Cr5B3 [I4/mcm]; r²SCAN; volume per atom 9 Å³/atom [experiment: volume = 9.18 Å³/atom (diffraction)]
pyrostilpnite silver thioantimonite; r2SCAN+rVV10; volume per atom 21 Å³/atom [experiment: volume = 21.49 Å³/atom (diffraction)]
takedaite (calcium orthoborate); r²SCAN; volume per atom 11 Å³/atom [experiment: volume = 11.59 Å³/atom (diffraction)]
BiSb₂Te [R3m, rhombohedral]; r2SCAN+rVV10; volume per atom 31 Å³/atom
NbOsSb [F-43m, cubic]; r²SCAN; volume per atom 20 Å³/atom
Sc₂MgB₆ [Pbam, orthorhombic]; r²SCAN; volume per atom 10 Å³/atom
ScSe₂ [C2/m, monoclinic]; r²SCAN; volume per atom 23 Å³/atom
In6HfS8 [Fm-3m]; r²SCAN; volume per atom 23 Å³/atom